First-principles data

With SevenNet-l3i5 (machine-learned potential), we obtain for ZrPdGe₂ [P4/nmm, tetragonal] an elastic tensor component C44 of 38.96 GPa, a ν_H of 0.367, a longitudinal wave velocity of the polycrystalline aggregate of 4.651 km/s, a S-wave velocity of the polycrystalline material of 2.132 km/s and a Debye temperature from elastic wave velocities of 275.3 K.

With PET-OMAD-S (machine-learned potential), we obtain for BaLaCu₂Zn₂ [P3̄m1, trigonal] (remark: doubtful: it relaxed to a cell whose proportions differ from the given one's by over 8%) an elastic tensor component C44 of 9.84 GPa, a ν_H of 0.366, a longitudinal wave velocity of the polycrystalline aggregate of 3.104 km/s, a S-wave velocity of the polycrystalline material of 1.428 km/s and a Debye temperature from elastic wave velocities of 168.7 K.

With DFT (r2SCAN), we obtain for w-InN an elastic tensor component C44 of 50.84 GPa, a ν_H of 0.321, a longitudinal wave velocity of the polycrystalline aggregate of 5.611 km/s, a S-wave velocity of the polycrystalline material of 2.882 km/s and a Debye temperature from elastic wave velocities of 384.3 K. In experiments on it, the Debye temperature is 660 K (298 K). In experiments on InN (P63mc), the C44 is 55 GPa (film, grazing-incidence inelastic x-ray scattering).

With DFT-PBEsol, we obtain for AuCuIn₂Se₄ [I4̄, tetragonal] an elastic tensor component C44 of 19.89 GPa, a ν_H of 0.378, a longitudinal wave velocity of the polycrystalline aggregate of 3.573 km/s, a S-wave velocity of the polycrystalline material of 1.583 km/s and a Debye temperature from elastic wave velocities of 180.6 K.